Calculated properties

[DFT-HSE06] CrRbSe₂ (space group R-3m): calculated energy gap = 1.6 eV
[DFT-HSE06] Ag2HgO2 (space group C2/c): calculated energy gap = 1.2 eV
[r2SCAN+rVV10] AlMgBaI₇ (space group P1): calculated energy gap = 3.3 eV
[DFT-r2SCAN] BiCaO₂Cl (space group I4mm): calculated energy gap = 2.7 eV
[DFT-r2SCAN] Zn₅Lu₃Cs₂Ge₅ (space group P3m1): calculated energy gap = 0.0 eV
[DFT-HSE06] Li₂NaF₃ (space group P-62m): calculated energy gap = 8.4 eV
[PBE0] Pb₂AgSeI₃ (space group P3m1): calculated energy gap = 2.4 eV
[rev-vdW-DF2] TeI₄F₂ (space group I4/mmm): calculated energy gap = 0.0 eV
[DFT-HSE06] vacancy-ordered double perovskite cesium tellurium iodide: calculated energy gap = 1.8 eV; vs observed: band gap = 1.5 eV (powder, 300 K, UV-vis absorption)
[an optimally tuned hybrid] P₂O₃ (phosphorus trioxide) (space group Fdd2): calculated energy gap = 7.6 eV
[DFT-r2SCAN] Be₃Cu (space group P6₃/mmc): calculated energy gap = 0.0 eV
[DFT-HSE06] OsPS (space group P2₁/c): calculated energy gap = 1.7 eV
[r2SCAN+D4] AgH3F4 (space group R-3): calculated energy gap = 3.0 eV
[DFT-HSE06] ZnAsP (space group Pna21): calculated energy gap = 1.7 eV
[DFT-HSE06] ZnLi₂O₂ (space group P-4m2): calculated energy gap = 4.4 eV
[DFT-r2SCAN] RhCa₂ (space group Fm-3m): calculated energy gap = 0.0 eV